Calculated properties

tetragonal germanium disulfide (GeS2) (I-42d) by r2SCAN => atomic volume 24.2 Å³/atom [lab value: volume 22.88 Å³/atom (diffraction)]
hexagonal As1 Sc1 Se3 (P63/m) by r2SCAN+rVV10 => atomic volume 27.3 Å³/atom
monoclinic As1 Os1 S1 (P21) by r2SCAN+rVV10 => atomic volume 16.3 Å³/atom
InNbO3 (Fd-3m) by r2SCAN => atomic volume 14.8 Å³/atom
pyrite-type iron diselenide by LDA => atomic volume 15.0 Å³/atom [lab value: FeSe2 (Pnnm): volume 16.58 Å³/atom (diffraction)]
rhombohedral B2 Be1 O6 Sn1 (R-3) by HSE06 => atomic volume 8.4 Å³/atom
tetragonal cesium cobalt oxide CsCoO2 (I-42d) by r2SCAN+U => atomic volume 17.9 Å³/atom
tetragonal tantalum carbide Ta5C4 (I4/m) by r2SCAN => atomic volume 12.1 Å³/atom
cubic lithium ruthenium silicide LiRu2Si (Fm-3m) by r2SCAN => atomic volume 12.0 Å³/atom
orthorhombic barium palladium sulfide BaPdS2 (Cmcm) by r2SCAN+rVV10 => atomic volume 25.3 Å³/atom
orthorhombic Cu1 Nd2 Sb1 Se5 (Pnma) by r2SCAN+rVV10 => atomic volume 24.5 Å³/atom
KAuS (Ccc2) by HSEsol => atomic volume 28.0 Å³/atom [lab value: KAuS (Cmcm): volume 26.89 Å³/atom (diffraction)]
rock-salt manganese selenide by r2SCAN+U => atomic volume 20.5 Å³/atom [lab value: volume 20.66 Å³/atom (diffraction)]
rhombohedral indium sulfide (In2S3) (R-3m) by r2SCAN => atomic volume 23.4 Å³/atom [lab value: In2S3 (R-3c): volume 21.83 Å³/atom (diffraction)]
rhombohedral Se1 Te1 Y2 (R-3m) by r2SCAN+rVV10 => atomic volume 26.3 Å³/atom
rhombohedral B2 Ge1 O6 V1 (R-3) by r2SCAN+U => atomic volume 9.0 Å³/atom
monoclinic Bi1 C2 Cs1 O6 (P21) by rev-vdW-DF2 => atomic volume 15.9 Å³/atom
monoclinic lanthanum aluminum oxide La3Al4O7 (C2/m) by r2SCAN => atomic volume 13.0 Å³/atom
rhombohedral barium lead titanium oxide BaPbTi2O6 (R3m) by r2SCAN => atomic volume 12.8 Å³/atom
triclinic B8 Ca1 O16 Sr3 (P-1) by r2SCAN => atomic volume 11.1 Å³/atom
Ti3TaS4 (P-6m2) by r2SCAN => atomic volume 14.9 Å³/atom
SrCaSn2O6 (R3) by r2SCAN => atomic volume 14.0 Å³/atom
monoclinic scandium gallium rhodium oxide ScGa2RhO6 (P21/m) by r2SCAN => atomic volume 11.4 Å³/atom
tetragonal Ba-Pd compound Ba2Pd (P42/mnm) by PBEsol => atomic volume 42.2 Å³/atom
α-magnesium antimonide by optB86b-vdW => atomic volume 26.1 Å³/atom [lab value: volume 26.18 Å³/atom (diffraction)]
orthorhombic As1 Be2 N3 (Imm2) by r2SCAN => atomic volume 8.6 Å³/atom
monoclinic Ir-Al compound IrAl4 (C2/m) by r2SCAN => atomic volume 16.4 Å³/atom
monoclinic B21 N5 O24 (C2) by HSE06 => atomic volume 19.8 Å³/atom
cubic scandium tin nitride Sc3SnN (Pm-3m) by r2SCAN => atomic volume 17.6 Å³/atom
RbVTeO6 (Ima2) by r2SCAN+U => atomic volume 14.0 Å³/atom
rhombohedral nickel aluminum oxide NiAlO2 (R-3m), non-spin-polarized by r2SCAN+U => atomic volume 9.6 Å³/atom
NiSnSi2O7 (C2) by r2SCAN+U => atomic volume 11.2 Å³/atom